Calculated properties

compound  space group  measured  functional  mean atomic volume [Å^3/atom]
TiZn2  Fd-3m  TiZn2 (P63/mmc): volume = 15.19 Å³/atom (diffraction)  r2SCAN  14.8
trigonal PtTeSe  P3m1  -  r2SCAN+D4  22.8
Ca2HfN2H  P-3m1  -  r2SCAN  13.6
trigonal lithium lanthanum antimonide (Li3LaSb2)  P-3m1  -  r2SCAN  23.2